Calculated properties

DFT-HSE06 predicts that α-SrHPO<sub>4</sub> has a calculated band gap E<sub>g</sub> of 7.1 eV.

r2SCAN+U+rVV10 predicts that CuSe<sub>2</sub>O<sub>5</sub> (C2/c, #15) has a mean atomic volume of 13 Å³ per atom. Experimentally, CuSe2O5 (C2/c) has a volume of 13.97 Å³/atom (292 K, diffraction).

DFT-r2SCAN gives the (10-11) facet of ZrTaN<sub>2</sub> (P6<sub>3</sub>/mmc, #194) a surface energy per unit area of 1.9 J/m^2.

DFT-r2SCAN gives the (211) surface of Pd4Pt4Bi (I4/mmm) a surface energy per unit area of 1.5 J/m^2.

the study of adsorption in BEEF-vdW (on RPBE's structures) gives the (0001) facet of Fe<sub>2</sub>Si (P-3m1, #164) (slab: large) a standard deviation of the hydrogen adsorption energy over the BEEF-vdW ensemble of 0.08 eV, a standard deviation of the chlorine adsorption energy over the BEEF-vdW ensemble of 0.13 eV and a BEEF-vdW ensemble uncertainty in the adsorption energy difference between H and Cl of 0.14 eV.

vdW-DF-cx predicts that TaSeI (C2/m, #12) has a calculated band gap E<sub>g</sub> of 0.0 eV.

r2SCAN+rVV10 predicts that the (0001) facet of Cs<sub>2</sub>Zr<sub>5</sub>N<sub>6</sub> (P-3, #147) has a surface energy per unit area of 0.1 J/m^2.

DFT-r2SCAN predicts that CuAu<sub>3</sub>Al<sub>2</sub> (Pmn2<sub>1</sub>, #31) has a net magnetization of 0.0 μ_B/atom.